Simulation summary

## Ta35MoN18(310) (Cm)
r²SCAN results
surface energy: 3.03 J/m2

## KVN2 (C2/c)
r²SCAN results
bulk modulus: 41 GPa

## Ag2MoO4 (Fd-3m)
r²SCAN results
volume: 14.3 Å³/atom
lab value: volume = 14.45 Å³/atom (298 K, diffraction)

## ordered Zr1.5Ti0.5Te (P4mm)
optB86b-vdW results
net moment: 0.00 μB/atom

## TlBaF5 (R-3)
r²SCAN results
shear modulus: 27 GPa
Young's modulus: 71 GPa

## ThCr2Si2-type SmCo2P2
r²SCAN results
energy of formation: -1.02 eV/atom

## Mg3ZnBeTe5 (P1)
r2SCAN+rVV10 results
energy of formation: -0.79 eV/atom

## TaAl3 (Pm-3m)
r²SCAN results
energy of formation: -0.19 eV/atom
lab value: TaAl3 (I4/mmm): formation enthalpy = -95.3 kJ/mol (298 K, Knudsen effusion mass spectrometry)

## LuCuS2 (P3m1)
PBEsol results
shear modulus: 40 GPa
Young's modulus: 104 GPa

## VO2F (C2/c)
r2SCAN+U+rVV10 results
volume: 12.4 Å³/atom

## Na2VCl6 (R-3)
HSE06 results
calculated band gap: 2.39 eV

## NbCuSi (P4/nmm), O_{i}
r²SCAN results
binding energy of one added O atom: 0.37 eV
volume that one added O atom takes up: 9.4 Å³
change of the cell's net moment with one O atom added: 0.00 μB

## Mg2RuAl (P4mm)
r²SCAN results
calculated band gap: 0.00 eV

## In2Se2S (P3m1)
r2SCAN+rVV10 results
net moment: 0.00 μB/atom

## NaAl3Ge (P4/nmm)
r2SCAN+rVV10 results
net moment: 0.00 μB/atom

## Y2PdZn16 (R3m)
r²SCAN results
energy of formation: -0.33 eV/atom